Computed values

Compound, Space group, System, Theory, Remark, Result, lab value
orthorhombic Y3TaO7, Cmcm, +2.25% [001]/[100] shear strain, r²SCAN, -, hole effective mass (harmonic mean over directions) 1.747 m₀; ΔE vs. the undeformed cell 2.155 meV per atom; shear stress component 2.305 GPa, -
tetragonal SrAuAl2Ge, I4mm, lattice fixed to that of SrAuIn2Ge, GGA-PBEsol, -, electronic DOS in a window of about ±0.2 eV centered on the Fermi energy 0.290 states/eV per atom, -
orthorhombic BaAg2AlSe4, I222, -, HSE, -, electronic DOS in a window of about ±0.2 eV centered on the Fermi energy 0.265 states/eV per atom, -
Ni3Sn, P63/mmc, +1% uniaxial strain along [11-20], GGA-PBEsol, -, volume per atom 12.5 Å3/atom, unstrained Ni3Sn (P63/mmc): volume = 12.89 Å³/atom (diffraction)
monoclinic Ba2Ir2Al7Cd, P2/m, -, GGA-PBEsol, -, electronic DOS in a window of about ±0.4 eV centered on the Fermi energy 0.445 states/eV per atom; G_Hill 32.45 GPa; E_VRH 81.66 GPa; νH 0.258; longitudinal sound speed in the polycrystalline material 4.007 km/s; transverse wave speed cT in a polycrystalline solid 2.288 km/s, -
rhombohedral Rb2KCu3Sb2, R-3m, -, HSE12, -, strong-absorption onset (α = 10 μm⁻¹) 2.520 eV; reflectance (589 nm) 26.28 %; n at 589 nm 3.103; imaginary refractive index (589 nm) 0.007; n at 193 nm 1.115; imaginary refractive index (193 nm) 1.652, -
monoclinic Hg2InBi5, Cm, -, PET-OMat-S (machine-learned potential), doubtful: it relaxed to a cell whose proportions differ from the given one's by over 8%, bulk elastic modulus 30 GPa, -
tetragonal Cs4KCuO2Se, P4/mmm, -, WC, doubtful: it includes the strain energy of another functional's geometry, ΔHf -1.06 eV per atom, -
monoclinic Pd2NiSi4, C2/m, [100] axis strained uniaxially by -0.8%, r²SCAN, -, lattice parameter a 6.378 Å; b lattice parameter 3.731 Å; lattice parameter c 8.949 Å; density ρ 6.169 g/cm³; mean nearest-neighbour (NN) spacing 2.392 Å; shortest bond length from Si to its first coordination sphere 2.325 Å, -
CSi3, P-4m2, -, r²SCAN, -, volume per atom 14.7 Å3/atom, -
trigonal H2Ca2O3, P-3m1, -, RPA@r2SCAN, doubtful: it includes the strain energy of another functional's geometry, ΔHf -2.34 eV per atom, -
orthorhombic SrIn, Cmcm, -, GGA-PBEsol, -, bulk elastic modulus 29 GPa, -
hexagonal Ga2ScB3N6, P-62m, lattice fixed to that of Ga2AlB3N6, r2SCAN+D3(BJ), doubtful, hole effective mass (harmonic mean over directions) 0.956 m₀, -
orthorhombic ordered SrPtSi0.5Ge2.5, Amm2, -, BLYP, -, electronic DOS in a window of about ±0.2 eV centered on the Fermi energy 0.326 states/eV per atom, -
LaAlTiO5, C2/c, +3% biaxial strain in the (001) plane, HSE, doubtful: two programs disagree under PBEsol, electron band mass 1.16 m₀, -
monoclinic Cd2As3I, C2/c, (010) in-plane biaxial strain of -1%, r²SCAN, -, longest Cd–neighbour distance in the first coordination sphere 3.012 Å; (010) out-of-plane strain 0.892 %, -
trigonal Ta2MoS2Se4, P3m1, -, r2SCAN+D3(BJ), -, ΔHf -0.91 eV per atom, -
monoclinic PdTeO3, P21/m, (001) in-plane biaxial strain of +2%, r²SCAN, -, calculated minimum direct band gap 1.236 eV, -
tetragonal HfNi2Si2, I4/mmm, [100] axis strained uniaxially by +1.5%, r²SCAN, -, electronic DOS in a window of about ±0.2 eV centered on the Fermi energy 0.472 states/eV per atom; ΔE vs. the undeformed cell 1.591 meV per atom; stress along the uniaxial loading direction (positive for tension) 2.812 GPa, -
tetragonal Ti5Te4, I4/m, under 1.5 GPa, r2SCAN+rVV10, "doubtful: the average over energy may be far from the value at the Fermi level itself, and can even change the other way", electronic DOS in a window of about ±0.2 eV centered on the Fermi energy 0.702 states/eV per atom, -
rhombohedral GaBiO, R-3m, -, GGA-PBEsol, -, electronic DOS in a window of about ±0.2 eV centered on the Fermi energy 0.284 states/eV per atom, -
trigonal CoNi4Al5, P3m1, (0001) in-plane biaxial strain of -1.2%, DFT-LDA, -, electronic DOS in a window of about ±0.2 eV centered on the Fermi energy 0.695 states/eV per atom; spin polarisation near the Fermi level -19.58 %; largest on-site spin moment 0.868 μB; ΔE vs. the undeformed cell 3.212 meV per atom; half-trace of the in-plane stress tensor (compression negative) -3.560 GPa, -
CsUAuTe3, Cmcm, +1.2% biaxial strain in the (010) plane, HSEsol, -, largest on-site spin moment 2.056 μB, -
rhombohedral TiAlO3, R3m, -, HSE, -, ΔHf -2.76 eV per atom, -